Calculated properties

hybrid DFT (HSE06) gives MoCdN<sub>2</sub> (space group P6<sub>3</sub>mc, #186) (uniaxial strain ∥ [0001]: -0.5%) a density of states N(E) averaged over approximately E<sub>F</sub> ± 0.2 eV of 0.089 states/eV per atom.
PBEsol+DMFT predicts that Mn<sub>3</sub>TeO<sub>6</sub> (space group R-3, #148) has a maximum PM-phase persistent d-shell moment of 4.854 Bohr magnetons and a largest unscreened (instantaneous) d-shell local moment of 4.869 Bohr magnetons.
hybrid DFT (HSE06) predicts that Al<sub>2</sub>ScLaO<sub>6</sub> (space group P-3m1, #164) (uniaxial strain ∥ [11-20]: +0.5%) has a calculated direct band gap of 5.285 eV and a median optical transition energy of 10.91 eV.
revPBE0 predicts that NiN<sub>4</sub>H<sub>6</sub>O<sub>4</sub> (space group C2/m, #12) (at 4 GPa) has a calculated direct band gap of 4.322 eV and a median optical transition energy of 10.82 eV.
DFT (PBEsol) gives Cu<sub>3</sub>Mo<sub>4</sub> (space group Fmmm, #69) a cell volume per atom of 13.7 Å³ per atom.
rev-vdW-DF2 predicts that AlTlRh<sub>4</sub>Sc<sub>2</sub> (space group P4/mmm, #123) has a cell volume per atom of 16.0 Å³ per atom.
DFT (PBEsol) gives Ir<sub>2</sub>FeW (space group P4/mmm, #123) a density of states N(E) averaged over approximately E<sub>F</sub> ± 0.2 eV of 0.622 states/eV per atom, a ⟨v<sub>F</sub>⟩ of 4.124 10⁵ m/s, a VRH shear modulus G of 222.8 GPa, a Young's modulus (Voigt–Reuss–Hill average) of 554.3 GPa, a single-crystal elastic constant C11 of 573.6 GPa and a single-crystal elastic constant C12 of 254.8 GPa.
DFT (PBEsol) predicts that MgCd3S4 (space group I-42m) has a cell volume per atom of 24.1 Å³ per atom.
DFT (PBEsol) gives NbCu<sub>3</sub>SeTe<sub>3</sub> (space group R3m, #160) a Debye temperature from elastic wave velocities of 222.2 K.
r²SCAN+rVV10 predicts that MoW<sub>2</sub>S<sub>4</sub>Se<sub>2</sub> (space group P-6m2, #187) has an enthalpy of formation of -0.88 eV atom⁻¹.
MS0 predicts that Pb<sub>2</sub>SrBr<sub>6</sub> (space group R-3m, #166) (remark: doubtful: it includes the strain energy of another functional's geometry) has an enthalpy of formation of -1.43 eV atom⁻¹.
DFT (r2SCAN) gives MoCrAs<sub>2</sub> (space group Pmc2<sub>1</sub>, #26) a cell volume per atom of 15.1 Å³ per atom.
mTASK gives SiAs<sub>2</sub>O<sub>7</sub> (space group P6<sub>3</sub>/m, #176) a hole eff. mass (directional harmonic avg.) of 2.924 mₑ.
vdW-DF-cx gives C6H23N3NiO7Se (space group P-1) (remark: doubtful) an effective mass of electrons of 8.49 mₑ.
DFT (r2SCAN) gives YRuO3 (space group Pnma) a density of states N(E) averaged over approximately E<sub>F</sub> ± 0.4 eV of 0.365 states/eV per atom, a degree of spin polarisation around E<sub>F</sub> of -74.20 % and a largest on-site spin moment of 0.773 Bohr magnetons. When YRuO3 (Pnma) is measured, the ordered moment is 0.33 μB (for Ru, 1.7 K, neutron powder diffraction).
r²SCAN+D3(BJ) gives SnGeBi<sub>4</sub>Te<sub>8</sub> (space group Cm, #8) (uniaxial strain ∥ [010]: +3%) a cell volume per atom of 33.7 Å³ per atom.
PBEsol+DMFT predicts that Ir<sub>3</sub>Fe (space group Pm-3m, #221) ((111) in-plane biaxial strain of +1.5%) has a maximum PM-phase persistent d-shell moment of 0.972 Bohr magnetons, a largest unscreened (instantaneous) d-shell local moment of 2.110 Bohr magnetons and a quasiparticle mass enhancement of 1.493.
DFT (r2SCAN) predicts that InLi<sub>2</sub>Ce (space group P4/mmm, #123) has a ⟨v<sub>F</sub>⟩ of 2.491 10⁵ m/s.
WC gives Li<sub>3</sub>Ag<sub>5</sub> (space group P4/mmm, #123) a density of states N(E) averaged over approximately E<sub>F</sub> ± 0.2 eV of 0.337 states/eV per atom.
hybrid DFT (HSE06) predicts that orthorhombic perovskite InBiO<sub>3</sub> (space group Pna2<sub>1</sub>, #33) (uniaxial strain ∥ [010]: -1.6%) has a calculated direct band gap of 4.296 eV.
TM predicts that BaIrSiO6 (space group P312) has a net spin moment of 0.29 μ_B/atom.
DFT (PBEsol) gives RuRbCsCl<sub>4</sub>Br<sub>2</sub> (space group I-4m2, #119) an enthalpy of formation of -1.26 eV atom⁻¹.
DFT (r2SCAN) predicts that Cu<sub>2</sub>SrO<sub>3</sub> (space group Cmmm, #65) has a lattice parameter a of 3.932 Å, a unit cell dimension b of 11.50 Å, a length of lattice vector c of 3.516 Å, a volumetric mass density of 5.486 g/cc, an average distance from each atom to its closest neighbor of 2.019 Å and a minimum distance from Cu to its nearest neighbors of 1.895 Å. Experiment gives Cu2SrO3 (Cmmm) a = 3.93 Å (290 K, powder X-ray diffraction, on the paper's own axes).
SevenNet-l3i5 (machine-learned potential) predicts that Mn<sub>8</sub>Ir (space group I4/mmm, #139) (with the lattice vectors of IrNi<sub>8</sub>) has a single-crystal elastic constant C44 of 170.6 GPa, a Poisson's ratio (Hill) of 0.382, a longitudinal sound speed in the polycrystalline material of 6.601 km s⁻¹, a transverse elastic wave velocity in the polycrystal of 2.885 km s⁻¹ and a Debye temperature from elastic wave velocities of 433.1 K.